Calculated properties

3R-molybdenum diselenide, nanosheet, 3 layers by rev-vdW-DF2 (remark: doubtful) -> ionization potential 5.26 eV
MgCd2Cl6 [#162] by vdW-DF-C09 -> energy of formation -1.65 eV per atom
LaCu2Ni3 [#191] by PET-OMat-S (machine-learned potential) -> volume 14.7 Å³ per atom
rock-salt ZnO [Fm-3m] by rigid-ion Morse (force field) -> highest zone-centre vibration of the computed cell 678.0 cm⁻¹
MgSnSTe [#160], (11-20) facet, 10.1 Å film by DFT-r2SCAN -> electron affinity 3.74 eV
Li6ZnCl8 [#225], neutral Cl vacancy (6-fold site), 30-atom cell by DFT-PBE -> net spin moment of the cell 1 μB, largest spin moment on one atom 0.236 μB
rutile vanadium dioxide by DFT-PBE -> volume 10.0 Å³ per atom [observed: volume 9.77 Å³/atom (diffraction)]
ordered HfS0.5SeTe0.5 [#6], nanosheet, 4 layers by r2SCAN+rVV10 (remark: doubtful) -> ionization potential 5.06 eV